First-principles data

Calculations on monoclinic InAgSTe (space group Cc) with sX-LDA yield a theoretical minimum direct band gap of 0.995 eV.
With HSE12, we obtain for tetragonal AuIr2Ti (space group P4/mmm) a theoretical bandgap of 0.0 eV.
With DFT-r2SCAN, we obtain for AgIn2PSe2 (space group I-4m2) (-0.5% biaxial strain in the (001) plane) (remark: without LO-TO splitting) a maximum zone-center phonon frequency (no LO-TO splitting) of 316 cm⁻¹.
Calculations on r-boron nitride with DFT (LDA) (remark: without LO-TO splitting) yield a maximum zone-center phonon frequency (no LO-TO splitting) of 1418 cm⁻¹. In experiments on BN (R3m), the highest zone-centre phonon is 1366 cm⁻¹ (rhombohedral, ABC stacking, powder, Raman spectroscopy).
With DFT-PBEsol, we obtain for cubic AuSr2 (space group Fm-3m) an average DOS within approximately ±0.2 eV of the Fermi level of 1.016 states/eV per atom, an average electron speed at the Fermi level of 3.712 10⁵ m/s, an isotropic shear modulus μ (Hill approximation) of 6.28 GPa, a Young's modulus (Voigt–Reuss–Hill average) of 17.46 GPa, a C11 of 54.77 GPa and a C12 of 12.50 GPa.
With PET-OMat-S (machine-learned potential), we obtain for CrCo2Al (space group Fm-3m) (-1% biaxial strain in the (001) plane) a mean atomic volume of 12 A^3/atom.
With rev-vdW-DF2, we obtain for tetragonal ordered Sn0.5Ge0.5O (space group P4/nmm) (+2% [100] uniaxial strain) a mean atomic volume of 17 A^3/atom.
Calculations on orthorhombic Pt2Ir2Pb4C3N (space group Fmmm) with optB86b-vdW (remark: doubtful: it includes the strain energy of another functional's geometry) yield an E_form of 0.6 eV per atom.
Calculations on tetragonal Cu2BaO2 (space group I4_1/amd) (at 3 GPa) with PET-MAD-S 1.6 (machine-learned potential) yield a κ_l,avg (300 K) of 2.443 W/m·K, a κ_lat ⊥ c at 300 K of 2.733 W/m·K, a c-axis lattice thermal conductivity at 300 K of 1.863 W/m·K and a mean κ_lat of the monoisotopic crystal at T = 300 K of 2.451 W/m·K.
Calculations on tetragonal AlPdRhZr (space group I-4m2) with DFT (LDA) yield an average DOS within approximately ±0.2 eV of the Fermi level of 0.380 states/eV per atom and an average electron speed at the Fermi level of 2.651 10⁵ m/s.
Calculations on MnAl2Si (space group P63/mmc) with RPA@r²SCAN yield an E_form of -0.3 eV per atom.
Calculations on BaSrLa2F10 (space group C2) with DFT-HSE06 yield a frequency of the highest optical mode at Γ in the computed cell of 422.0 cm⁻¹.
Calculations on cubic Fe2MnSi (space group Fm-3m) (+1.5% strain along the [001] axis, no transverse cell relaxation) with PBEsol+DMFT yield a maximum long-time d-shell magnetic moment in the paramagnetic phase of 2.692 μB and an instantaneous d-shell moment (maximum over sites) of 3.032 μB.
With DFT-r2SCAN, we obtain for PdIn2SnBi (space group P3m1) an average DOS within approximately ±0.2 eV of the Fermi level of 0.435 states/eV per atom.
With DFT-r2SCAN, we obtain for Li3InAl2S6 (space group I-4) a mean atomic volume of 21 A^3/atom.
With DFT-r2SCAN, we obtain for tetragonal Ni2ScSi2 (space group I4/mmm) an average DOS within approximately ±0.4 eV of the Fermi level of 0.633 states/eV per atom and a frequency of the highest optical mode at Γ in the computed cell of 483.4 cm⁻¹.
With DFT-r2SCAN, we obtain for zinc-blende GaAs (space group F-43m) (+1% biaxial strain in the (110) plane) a theoretical bandgap of 0.7 eV. Experimentally, unstrained GaAs (zincblende, F-43m) has a band gap of 1.4 eV.
Calculations on cubic KCsS (space group F-43m) with PET-OMat-S+D3(BJ) (machine-learned potential) yield a mean atomic volume of 39 A^3/atom.
With DFT-r2SCAN, we obtain for hexagonal Al3NiRhIrZr3 (space group P-6) an average DOS within approximately ±0.2 eV of the Fermi level of 0.439 states/eV per atom.
With DFT-r2SCAN, we obtain for tetragonal RhLaP (space group I4_1md) a length of lattice vector a of 4.141 Å, a lattice parameter c of 14.38 Å, a mass per unit volume of 7.348 g/cm^3 and a mean NN distance of 2.634 Å. Experiment gives it a = 4.185 Å.
Calculations on orthorhombic CdBeSSe (space group Pmc2_1) with DFT-r2SCAN yield a length of lattice vector a of 3.843 Å, a cell length b of 6.864 Å, a lattice parameter c of 6.316 Å, a mass per unit volume of 4.634 g/cm^3, a mean NN distance of 2.256 Å and an average distance from Be to its 4 nearest neighbors of 2.205 Å.
Calculations on monoclinic As2SO6 (space group C2/c) with DFT-r2SCAN yield an E_form of -1.3 eV per atom. Measurements on As2SO6 (phase not stated) find a formation enthalpy of -1194.3 kJ/mol (298.15 K).
Calculations on rhombohedral Al3WTi2 (space group R-3m) with DFT-r2SCAN yield a mean atomic volume of 16 A^3/atom.
With DFT-PBEsol, we obtain for tetragonal lanthanum oxytelluride (space group I4/mmm) (+0.75% [110] uniaxial strain) (remark: without LO-TO splitting) a maximum zone-center phonon frequency (no LO-TO splitting) of 421 cm⁻¹.
Calculations on CdCoSnSe4 (space group I-4) with DFT-PBEsol (remark: not the ground state) yield a mean atomic volume of 26 A^3/atom.
Calculations on trigonal MoHf3Se5Te3 (space group P3m1) with DFT-HSE06 yield a theoretical bandgap of 0.0 eV.
With DFT-r2SCAN, we obtain for trigonal Zn2BeSe2Te (space group P3m1) an E_form of -0.7 eV per atom.
With DFT-r2SCAN, we obtain for rhombohedral barium cyanamide (space group R-3m) (biaxially strained by +0.5% in the (0001) plane) a theoretical bandgap of 3.2 eV.
Calculations on trigonal InBaAs (space group P3m1) with DFT (LDA) yield a hole effective mass (harmonic mean over directions) of 0.212 m₀.
Calculations on trigonal Ga6N2P3As (space group P3m1) (under biaxial strain of +3% in the (0001) plane, other dimensions fixed) with MACE-MPA-0 (machine-learned potential) yield a ΔE vs. the undeformed cell of 17.54 meV atom⁻¹ and a mean in-plane stress σ_∥ (positive = tensile) of 4.798 GPa.
With SevenNet-0 (machine-learned potential), we obtain for BaBS3 (space group P1) a bulk modulus of 20 GPa.
Calculations on Ba2ZrPbO6 (space group Fm-3m) (-1% uniaxial strain along [111]) with DFT-r2SCAN yield a lowest zone-centre optic mode frequency (negative when imaginary) of -83.73 cm⁻¹, a mean clamped-ion dielectric constant of 4.720, an orientationally averaged refractive index in the long-wavelength limit of 2.172 and a birefringence Δn (n_e − n_o) of -0.009.